Compound; Space group; Case; Theory; Cell volume per atom [Å³ per atom]; measured
MgNb2Rh3; P4/mmm; -; mBEEF; 15.2; -
K2GeBr4; C2/m; -0.5% (001) biaxial strain; PET-MAD-S 1.6 (machine-learned potential); 31.6; -
TaRh2Al; P4/mmm; -; r2SCAN+rVV10; 14.3; -
Ag2CdGeS4; I-4; +1.5% (001) biaxial strain; DFT-HSE06; 23.5; -
Mg2CdZn2S5; I-4m2; -1.5% (001) biaxial strain; PET-MAD-S 1.6+D3(BJ) (machine-learned potential); 21.3; -
cadmium tin arsenide (CdSnAs2); P-4m2; -1.2% (001) biaxial strain; DFT-PBEsol; 27.7; -
BaLa2O4; Cmcm; -; PET-MAD-S 1.6 (machine-learned potential); 18.3; -
CuGa3Bi2Se2; P-4m2; -; vdW-DF3-opt1; 26.6; -
zinc-blende cadmium selenide; -; -1.5% (111) biaxial strain; WC; 28.0; unstrained CdSe (P63mc): volume 28.05 Å³/atom (diffraction)
Rb2ZrClI3Br2; Cm; +2% [001] uniaxial strain; DFT-HSE06; 41.3; -
RbKAuAs; P2_1/m; -0.75% (010) biaxial strain; DFT-r2SCAN; 31.0; -
Ga4Se5S; Cm; -; Hartree-Fock; 30.2; -